According to GGA-PBEsol, AlGaB$_2$N$_4$ (Amm2) has a V/N of 8 Å^3/atom.

According to HSE06, In$_4$Si$_3$GeO$_{14}$ (P1) has a V/N of 12 Å^3/atom.

According to r²SCAN, LaSrBa$_2$O$_4$ (C2/m) has a V/N of 19 Å^3/atom.

At the HSE06 level, InZnSc$_2$ (P4/mmm) shows a V/N of 21 Å^3/atom.

At the r²SCAN level, NbAg4 (I4/m) (-2% biaxial strain in the (001) plane) shows a V/N of 17 Å^3/atom.

According to PET-OMat-S (machine-learned potential), Sc6SiGe2Se3 (C2/m) has a V/N of 21 Å^3/atom.

According to rigid-ion Morse (force field), rhombohedral BTO (-2.4% axial strain in the [1$\bar{1}$00] direction) (remark: doubtful) has a V/N of 13 Å^3/atom. In experiments on unstrained BaTiO3 (R3m), the volume is 12.84 Å³/atom (diffraction).

At the vdW-DF2 level, Mg$_3$GeO (Pm$\bar{3}$m) shows a V/N of 16 Å^3/atom.

According to LDA, Ag$_3$PS$_4$ (silver thiophosphate) (Pmn2$_1$) (+0.5% (001) biaxial strain) has a V/N of 20 Å^3/atom. In the lab, unstrained Ag3PS4 (Pmn21) shows a volume of 21.32 Å³/atom (diffraction).

According to BEEF-vdW, Mg3MnFe2Pt6 (Cmmm) (remark: not the ground state) has a V/N of 15 Å^3/atom.

At the vdW-DF2 level, RhRuFeGe (F$\bar{4}$3m) shows a V/N of 15 Å^3/atom.

According to LDA, AlTi$_2$C (R$\bar{3}$m) has a V/N of 13 Å^3/atom.

According to PET-OMAD-S (machine-learned potential), monoclinic In2GaAlSbP3 (#6) has a V/N of 25 Å^3/atom.

According to GFN1-xTB (tight binding), CdGa2O4 (P-42m) (+1.2% biaxial strain in the (001) plane) has a V/N of 15 Å^3/atom.

At the PET-OMAD-S (machine-learned potential) level, cristobalite-like boron phosphate (P = 4 GPa) shows a V/N of 10 Å^3/atom. Experimentally, BPO4 (I-4) at ambient pressure has a volume of 10.38 Å³/atom (diffraction).

According to HSE12s, VGeS$_4$ (I4$_1$md) has a V/N of 18 Å^3/atom.

At the rev-vdW-DF2 level, IrTeI (P3m1) shows a V/N of 27 Å^3/atom.

At the GGA-PBEsol level, Al$_2$WMoV$_8$ (I4/mmm) shows a V/N of 14 Å^3/atom.

According to Stillinger-Weber (force field), Hg$_3$SSe$_2$ (P3m1) has a V/N of 27 Å^3/atom.

At the HSE12 level, CaRuPtSi2 (I-4m2) shows a V/N of 17 Å^3/atom.

According to r²SCAN, Zn$_2$Be$_3$Se$_2$Te$_3$ (R3m) has a V/N of 23 Å^3/atom.

At the MACE-MPA-0 (machine-learned potential) level, tetragonal yttrium niobate (I4$_1$/a) shows a V/N of 13 Å^3/atom. When YNbO4 (C2/c) is measured, the volume is 12.36 Å³/atom (diffraction).

At the PET-OMAD-S (machine-learned potential) level, Zr$_2$Hf$_2$CN$_3$ (Pmmm) shows a V/N of 12 Å^3/atom.

According to HSE06, La2NiGa (R3m) (remark: doubtful: it relaxed to a cell whose proportions differ from the given one's by over 8%) has a V/N of 28 Å^3/atom.